VSn₃S₈ in P2/m, -1.6% uniaxial strain along [010] | PBE+D3(BJ) | volume 20.9 Å³/atom
ScMn₆Sn₃Si₃ in P6̄m2, -1.2% biaxial strain in the (0001) plane | DFT (PBEsol) | volume 14.5 Å³/atom
Ru7Co in Im-3m | GFN1-xTB (tight binding) | volume 14.4 Å³/atom
HgPSe₃ in C2/m, -1% biaxial strain in the (001) plane | PBE+D3(BJ) | volume 24.7 Å³/atom; vs measured: unstrained HgPSe3 (C2/c): volume = 25.06 Å³/atom (diffraction)
MnTe in P6₃/mmc | DFT (PBE) (remark: not the ground state) | volume 23.1 Å³/atom; vs measured: MnTe (Fm-3m): volume = 26.73 Å³/atom (diffraction)
GaBNP in P-6m2 | revPBE+D3(BJ) | volume 14.1 Å³/atom
SbNb₂VO₁₀ in Pm | DFT (PBE) | volume 13.5 Å³/atom
C4Si in R-3m | AM05 | volume 7.5 Å³/atom
Ba in I4/mmm | DFT (PBEsol) | volume 58.4 Å³/atom; vs measured: Ba (Im-3m): volume = 63.44 Å³/atom (300 K, diffraction)
Ba2YCu3O8 in P4/mmm | DFT (PBE) | volume 12.7 Å³/atom
Sn₂Si₄C₃Ge₃ in Cm, +1.2% biaxial strain in the (010) plane | DFT (PBEsol) | volume 17.2 Å³/atom
HfPbCSn in P3m1 | DFT (PBEsol) | volume 21.1 Å³/atom
Sb2S3 in C2/m | PBE+D3(BJ) | volume 23.8 Å³/atom; vs measured: Sb2S3 (Pnma): volume = 24.38 Å³/atom (293 K, diffraction)
SnGe₂O₆ in C2 | rigid-ion Morse (force field) | volume 18.2 Å³/atom
RuIr₃Ni₂Si₃ in P3m1 | DFT (PBEsol) | volume 14.1 Å³/atom
Al4PN3 in P-43m | r2SCAN meta-GGA | volume 12.6 Å³/atom
NaNO2 in Imm2, +1.6% uniaxial strain along [010] | DFT-LDA | volume 12.1 Å³/atom; vs measured: unstrained NaNO2 (Imm2): volume = 13.00 Å³/atom (30 K, diffraction)
TaBSi₂ in P3m1 | r2SCAN meta-GGA | volume 13.7 Å³/atom
HfZrNb2O8 in Pmm2, +2.25% biaxial strain in the (001) plane | DFT (PBE) | volume 11.5 Å³/atom
Si₂CGe in Cm, -1.2% uniaxial strain along [100] | GFN1-xTB (tight binding) | volume 16.4 Å³/atom
LiCuClBr in P3m1 | PET-MAD-S 1.6 (machine-learned potential) | volume 21.4 Å³/atom
MgZrTiO5 in Amm2 | DFT (PBEsol) | volume 12.4 Å³/atom
Ga₃P₂As in P3m1, -1.6% biaxial strain in the (0001) plane | DFT (PBEsol) | volume 20.4 Å³/atom
Ba₂YInSe₅ in Cmc2₁, +3% biaxial strain in the (001) plane | DFT (PBEsol) | volume 29.9 Å³/atom; vs measured: unstrained Ba2YInSe5 (Cmc21): volume = 29.37 Å³/atom (153 K, diffraction)